We ran SCAN on NiAs-type CrSb (P6₃/mmc) (without spin polarization) (remark: doubtful: it includes the strain energy of another functional's geometry) and found that its energy difference ΔE relative to the ferromagnetically initialised solution is 919.6 meV per Cr atom.
We ran DFT (PBEsol) on cubic Ti₂C and found that its lattice parameter a is 8.550 angstrom, its theoretical density is 4.580 g cm⁻³ and its ⟨dNN⟩ is 2.090 angstrom. In the lab, Ti2C (Fd-3m) shows a = 8.6 Å (ordered carbon vacancies, 33 at.% C).
When C2Si (P3m1) (-3.6% biaxial strain in the (0001) plane) is calculated with DFT (PBE), the frequency of the lowest Γ-point optical mode (negative values denote imaginary frequencies) is 224.7 cm⁻¹, the mean high-frequency relative permittivity is 7.004, the zero-frequency electronic refractive index (directional average) is 2.647 and the optical anisotropy Δn (ne − no) is 0.042.
We ran DFT (PBE) on HfTaV₂Si₄ (Pmmm) (remark: doubtful: it includes the strain energy of another functional's geometry) and found that its formation energy from the elements is -0.29 eV per atom.
We ran DFT (PBE) on ScTaO₄ (P2₁/c) ((001) plane strained biaxially by -1.2%) (remark: doubtful) and found that its me* is 1.47 m_0.
We ran DFT (PBEsol) on rutile (TiO₂) (uniaxial strain ∥ [100]: +2%) (remark: without LO-TO splitting) and found that its ω_max(Γ) is 787 cm⁻¹. When unstrained TiO2 (rutile, P42/mnm) is measured, the highest zone-centre phonon is 826 cm⁻¹ (Raman).
When siderite (FeCO₃) (R3̄c) ((0001) plane strained biaxially by -1.6%) is calculated with DFT (PBEsol), the D(E) averaged from about 0.2 eV below to about 0.2 eV above EF is 0.912 states/eV per atom, the DOS spin polarization near EF is -100 %, the highest spin moment of any atom is 3.376 μB, the strain energy Es is 3.832 meV per atom and the ⟨σ∥⟩ (tension positive) is -3.962 GPa. In experiments on unstrained FeCO3 (calcite type, R-3c), the ordered moment is 5 μB (for Fe, neutron diffraction).
We ran RPBE on HfTiVN₃ (C2) and found that its magnetic moment is 0.22 μB/atom.
When ZrCu₂Ag (Fm3̄m) is calculated with DFT (PBE), the elastic constant C44 is 63.71 GPa, the Poisson's ratio (Hill) is 0.367, the polycrystalline longitudinal elastic wave velocity vl is 4.473 km/s, the vt (polycrystal) is 2.051 km/s and the Debye temperature from elastic constants is 273.8 K.
We ran mBJ on alpha-LiGaO₂ (R3̄m) and found that its calculated bandgap energy is 6.12 eV. Experimentally, LiGaO2 (Pna21) has a band gap of 5.2 eV.
When Hf₅Si₄N (R3̄m) is calculated with MACE-MPA-0 (machine-learned potential), the V/N is 17.3 Å³/atom.
We ran r2SCAN meta-GGA on Ge2Bi2SeTe4 (Cm) (remark: without LO-TO splitting) and found that its ω_max(Γ) is 172 cm⁻¹.
When HfTiNi2Sn2 (Pmn21) (+4.5% biaxial strain in the (100) plane) is calculated with PET-MAD-S 1.6 (machine-learned potential), the strain energy Es is 46.68 meV per atom and the ⟨σ∥⟩ (tension positive) is 8.681 GPa.
When W₂MoSi₆ (C222) (uniaxial strain ∥ [100]: -0.75%) is calculated with DFT (PBEsol), the V/N is 13.3 Å³/atom.
We ran MACE-MPA-0 (machine-learned potential) on ordered Hg₀.₅Zn₀.₅Te (R3m) (shear strain of +1.5% between the [11̄00] and [0001] directions) and found that its strain energy Es is 0.341 meV per atom and its shear stress τ is 0.219 GPa.
We ran DFT-LDA on RuNiGa₂ (P4/mmm) (at a pressure of 6 GPa) and found that its calculated bandgap energy is 0.00 eV.